Computed values

C₄H₆F₄O₂ (P2₁/c, no. 14)
functional: r2SCAN+rVV10
atomic volume: 8.4 Å3/atom
measured: volume = 9.04 Å³/atom (200 K, diffraction)

SnGe₂S₆ (C2/c, no. 15)
functional: r2SCAN+rVV10
atomic volume: 24.4 Å3/atom